DFT results

PBE gives Ge3Si (Cm) a calculated smallest valence-to-conduction band gap at the same k-point of 0.436 eV.

r2SCAN predicts that ClLaO (P4/nmm) has a calculated smallest valence-to-conduction band gap at the same k-point of 4.549 eV.

GFN1-xTB (tight binding) predicts that an atomically thin sheet of MoS2 (under an in-plane biaxial strain of +0.8%) has a calculated smallest valence-to-conduction band gap at the same k-point of 1.321 eV.

r2SCAN gives InSbSeTe2 (Cm) a calculated smallest valence-to-conduction band gap at the same k-point of 0.557 eV.

Experiment gives unstrained O4TaY (C2/c) a band gap of 5.0 eV (transmittance). PBE0 gives O4TaY (I-4m2) (keeping the ScTaO4 lattice) a calculated smallest valence-to-conduction band gap at the same k-point of 5.370 eV.

PBE0 predicts that GaO4V (I-4m2) has a calculated smallest valence-to-conduction band gap at the same k-point of 2.506 eV.

In experiments on HfSe2 (1T, P-3m1), the smallest direct gap is 2.02 eV (reflectivity). PBE0@PBE gives HfSe2 (P21/c) a calculated smallest valence-to-conduction band gap at the same k-point of 2.397 eV.

As measured, InLiTe2 (chalcopyrite, I-42d) has a band gap of 1.46 eV. r2SCAN predicts that InLiTe2 (R3m) has a calculated smallest valence-to-conduction band gap at the same k-point of 0.365 eV.

HSE06@PBE predicts that Rb2SnF6 (P-3m1) (on the lattice of Cs2SnF6) has a calculated smallest valence-to-conduction band gap at the same k-point of 7.565 eV.

LDA predicts that CaF4Pb (R-3m) has a calculated smallest valence-to-conduction band gap at the same k-point of 4.674 eV.

In the lab, CdSe2Zn (alloy, F-43m) at ambient pressure shows a band gap of 2.1 eV (experimental value quoted from Adachi's 2009 compilation). HSE06@PBE gives CdSe2Zn (P3m1) (under an applied pressure of 6 GPa) a calculated smallest valence-to-conduction band gap at the same k-point of 1.854 eV.

r2SCAN gives N5Sc4Y (I4/m) a calculated smallest valence-to-conduction band gap at the same k-point of 1.024 eV.

When unstrained SSr (NaCl type, Fm-3m) is measured, the smallest direct gap is 4.83 eV (single crystal, 2 K, direct gap at X point). PBE+D3(BJ) predicts that SSr (Fm-3m) (keeping the SrSe lattice) has a calculated smallest valence-to-conduction band gap at the same k-point of 3.030 eV.

HSE06@PBE predicts that ClNSr2 (R-3m) (ε_biax = -3% in the (0001) plane) has a calculated smallest valence-to-conduction band gap at the same k-point of 3.066 eV.

revPBE predicts that NaNbO2 (P63/mmc) has a calculated smallest valence-to-conduction band gap at the same k-point of 1.633 eV.

PBE0 predicts that Ga4AlSbAs4 (I-4m2) has a calculated smallest valence-to-conduction band gap at the same k-point of 1.834 eV.

GW (G₀W₀@PBE) gives GeSi3O8 (Cmmm) (+1% biaxial strain in the (001) plane) a calculated smallest valence-to-conduction band gap at the same k-point of 6.477 eV.

B3LYP gives Ge5N8Sn (Pm) (+5.4% shear, axes [001] and [010]) a calculated smallest valence-to-conduction band gap at the same k-point of 3.409 eV.

HSE06@PBE gives In4S5Se (C2) (+0.5% axial strain in the [100] direction) (remark: doubtful: the step to a band edge, which was taken from another method's bands, may not hold here) a calculated smallest valence-to-conduction band gap at the same k-point of 1.386 eV.

LDA gives Al4GaN5 (R3m) (ε_biax = +1.6% in the (0001) plane) a calculated smallest valence-to-conduction band gap at the same k-point of 3.285 eV.

HSEsol predicts that BiSbTe3 (P2/m) has a calculated smallest valence-to-conduction band gap at the same k-point of 0.416 eV.

As measured, BN (hexagonal (layered), P63/mmc) has a smallest direct gap of 6.42 eV (film, 300 K, photocurrent excitation spectroscopy). r2SCAN+rVV10 gives h-BN (P63/mmc) (+3% uniaxial strain along [11-20]) a calculated smallest valence-to-conduction band gap at the same k-point of 3.994 eV.

GFN1-xTB (tight binding) predicts that an atomically thin sheet of S4WZr (uniaxial strain of +1% in the sheet plane, transverse to the shortest primitive vector) has a calculated smallest valence-to-conduction band gap at the same k-point of 0.354 eV.

HSE06@PBE gives O5SbTa (Amm2) a calculated smallest valence-to-conduction band gap at the same k-point of 3.585 eV.

In the lab, SnO2 (P42/mnm) shows a band gap of 3.7 eV (n-type). HSEsol predicts that rutile SnO2 (P42/mnm) has a calculated smallest valence-to-conduction band gap at the same k-point of 2.671 eV.

PBEsol gives H4K2Mg (I4/mmm) (ε_biax = +2.4% in the (001) plane) a calculated smallest valence-to-conduction band gap at the same k-point of 3.717 eV.

As measured, NaF (Fm-3m) has a band gap of 11.9 eV. HSE06@PBE predicts that rock-salt NaF (Fm-3m) has a calculated smallest valence-to-conduction band gap at the same k-point of 8.738 eV.

Experimentally, GeO2 (rutile, P42/mnm) has a band gap of 4.68 eV (10 K, optical absorption). HSE06@PBE predicts that GeO2 (I41/amd) has a calculated smallest valence-to-conduction band gap at the same k-point of 4.293 eV.

WC gives PbZrO3 (Amm2) a calculated smallest valence-to-conduction band gap at the same k-point of 2.830 eV.

GW (G₀W₀@PBE) gives GeO4Sn (Cmmm) (+1.6% axial strain in the [100] direction) a calculated smallest valence-to-conduction band gap at the same k-point of 1.964 eV.

HSE06 gives BaLa2O6Zr (P21/c) (-3% axial strain in the [010] direction) a calculated smallest valence-to-conduction band gap at the same k-point of 3.812 eV.

HSE06@PBE gives NaLaZr2O6 (Cm) a calculated smallest valence-to-conduction band gap at the same k-point of 5.663 eV.